Computed values

crystal  space group  system  observed  theory  average volume per atom [Å3/atom]
Sr2HfSnO6  I4/m  -3% uniaxial strain along [110]  -  DFT-PBE  13.6
Ba2TiVS6 (barium titanium vanadium sulfide)  P-3m1  -1% (0001) biaxial strain  -  SevenNet-0 (machine-learned potential)  22.8
AlAgB4C4  P2/m  ε_[001] = -0.5%, uniaxial  -  DFT-PBE  9.6
Na2BiAsSnS6  P3  -  -  SevenNet-l3i5 (machine-learned potential)  24.5
PtPdRu2Si4 (platinum palladium ruthenium silicide)  Pm  -  -  MACE-MPA-0 (machine-learned potential)  14.4
CsW2S6 (cesium tungsten sulfide)  Fd-3m  -  -  PET-MAD-S 1.6 (machine-learned potential)  27.0
Co2CuAl2  R-3m  -3.6% biaxial strain in the (0001) plane  -  DFT-PBE  12.1
NbTi3O8 (niobium titanium oxide)  P2/m  +2% (010) biaxial strain  -  GFN1-xTB (tight binding)  9.8
intermetallic AuGa3  Pm-3n  -  -  DFT-PBEsol  17.6
ScZnGaC2  P-4m2  -  -  DFT-PBEsol  13.7
MoNbCN  P3m1  ε_[0001] = +0.5%, uniaxial  -  DFT-PBEsol  10.3
In2Al2N3P  Pmm2  +0.75% biaxial strain in the (001) plane  -  DFT (r2SCAN)  15.0
Cu2Ga2S3Se  Pc  -  -  PET-OMat-S+D3(BJ) (machine-learned potential)  19.2
cubic BiF3  -  -  volume = 12.10 Å³/atom (295 K, diffraction)  revPBE+D3  12.3
B2 YCu  -  -  -  PET-OMAD-S (machine-learned potential)  20.1
1T-HfSe2  -  -  -  PBE+D3(BJ)  24.2